crystal & space group & theory & energy of formation [eV/atom] & expt. \\
\hline
monoclinic NaFe2O3 & Pc & r2SCAN+U & -1.66 & - \\
rhombohedral Li3Sc3Nb2C4 & R-3m & PBEsol & -0.48 & - \\
orthorhombic CoTe2 & Pnnm & PBE & -0.17 & formation enthalpy = -19.5 kcal/mol (measured at 603-723 K, corrected to 298 K with estimated heat capacity change, emf cell) \\
tetragonal BeCoO2 & I-42d & r2SCAN+U & -2.10 & - \\
W2Re2Os2BeB2 & Pbcn & r2SCAN & -0.22 & - \\
orthorhombic I & Cmce & PBE & 0.00 & - \\
trigonal La2PBr2 & P-3m1 & r2SCAN+rVV10 & -2.07 & - \\
rhombohedral SrTiO3 & R3m & r2SCAN & -3.45 & SrTiO3 (perovskite, Pm-3m): formation enthalpy = -1653 kJ/mol (galvanic cell measurements) \\
rhombohedral Sc2CF2 & R-3m & r2SCAN+rVV10 & -2.71 & - \\
tetragonal Rb2CuF5 & P4/mmm & r2SCAN & -2.44 & - \\
zircon-type ScVO4 & - & r2SCAN+rVV10 & -3.18 & - \\
monoclinic Zr4V2O11 & C2/m & PBE & -2.99 & - \\
Cs2CeF6 & Fm-3m & r2SCAN & -3.55 & - \\
hexagonal LiV2B6 & P6/mmm & r2SCAN & -0.59 & - \\
rhombohedral Mg3IrO6 & R-3 & r2SCAN & -2.07 & - \\
cubic Ta3Ni & Pm-3n & PBE & -0.09 & - \\
tetragonal YCu2GeSi & I4mm & r2SCAN & -0.59 & - \\
orthorhombic Li2S & Pnma & r2SCAN & -1.45 & Li2S (Fm-3m): formation enthalpy = -441.4 kJ/mol (298.15 K) \\
cubic NiTe2 & Pa-3 & r2SCAN & -0.16 & NiTe2 (P-3m1): formation enthalpy = -21 kcal/mol (298 K) \\
orthorhombic CsKMnFe4O9 & Cmcm & r2SCAN+U & -1.77 & - \\
UNpTi & P-6m2 & r2SCAN & -0.01 & - \\
orthorhombic LiB4CN3 & Cmcm & r2SCAN & -1.00 & - \\
LuGeTaO6 & P312 & HSE06 & -2.75 & - \\
orthorhombic FeCl2·2H2O & Immm & HSE06+D3 & -1.20 & FeCl2(H2O)2 (C2/m): formation enthalpy = -955 kJ/mol, or -1.1 eV/atom (298 K) \\
K2PdF4 & C2/m & r2SCANh & -2.43 & - \\
hexagonal Cs2Na2Te & P63/mmc & PBE & -0.53 & - \\
monoclinic Zr3I5Cl & C2/m & r2SCAN+rVV10 & -1.20 & - \\
monoclinic CaLu2Se4 & C2/m & HSEsol & -2.13 & - \\
U4Ru7As6 & Im-3m & r2SCAN & -0.72 & - \\
monoclinic MnV4O5 & C2/m & r2SCAN+U & -2.07 & - \\
Na4BiNiO6 & C2 & r2SCAN+U & -1.50 & - \\
MnMo2Cl12 & R-3 & r2SCAN+U+rVV10 & -1.01 & - \\